Computed values

NaZnBi (P63mc); r2SCAN meta-GGA; shear modulus G: 25 GPa; modulus of elasticity in tension: 62 GPa
monoclinic KCrF3; r2SCAN+U; enthalpy of formation: -2.87 eV atom⁻¹
CrP (Pnma); r2SCAN meta-GGA; maximum atomic magnetic moment μ_max: 2.33 Bohr magnetons; spontaneous magnetization: 0.00 T; magnitude of the spin polarization at the Fermi level: 0.0 %; energetic preference for ferromagnetism over the lowest-lying alternative ordering: -70 meV per magnetic atom
CaCu2Si2 (I4/mmm), non-spin-polarized; r2SCAN meta-GGA; crystallographic density D_x: 4.62 g/cm³; E_coh per atom: 4.27 eV atom⁻¹; density of states at the Fermi energy: 0.288 per eV per atom
CoFeO2 (Aem2); r2SCAN meta-GGA; crystallographic density D_x: 5.27 g/cm³; E_coh per atom: 4.93 eV atom⁻¹; density of states at the Fermi energy: 0.10 per eV per atom
AgO2 (P42/mnm); DFT (PBE); shear modulus G: 45 GPa; modulus of elasticity in tension: 122 GPa
PdTaNbS6 (Cm); rev-vdW-DF2; crystallographic density D_x: 5.47 g/cm³; decomposition energy (negative if stable): 0 meV/atom; density of states at the Fermi energy: 0.15 per eV per atom
L12 Pt3Zn (Pm-3m); r2SCAN meta-GGA; crystallographic density D_x: 18.29 g/cm³; decomposition energy (negative if stable): -11 meV/atom; E_coh per atom: 4.99 eV atom⁻¹; density of states at the Fermi energy: 0.91 per eV per atom
CuMn5O8 (I-4m2); r2SCAN meta-GGA; maximum atomic magnetic moment μ_max: 3.88 Bohr magnetons; spontaneous magnetization: 0.78 T; magnitude of the spin polarization at the Fermi level: 100 %; energetic preference for ferromagnetism over the lowest-lying alternative ordering: -29 meV per magnetic atom
Li4PbO4 (P-43m); HSE06 hybrid DFT; average volume per atom: 10.6 Å^3/atom [lab value: Li4PbO4 (Cmcm): volume 10.99 Å³/atom (diffraction)]
PbHgF4 (R-3m); r2SCAN meta-GGA; crystallographic density D_x: 8.54 g/cm³; decomposition energy (negative if stable): 2 meV/atom; E_coh per atom: 3.22 eV atom⁻¹
TcClF3 (P-4n2); r2SCAN meta-GGA; maximal altermagnetic spin-splitting energy: 0.23 eV; mean altermagnetic spin-splitting energy ⟨ΔE⟩: 0.038 eV; energy of the lowest non-altermagnetic order relative to the lowest altermagnetic order: 0.7 meV per magnetic atom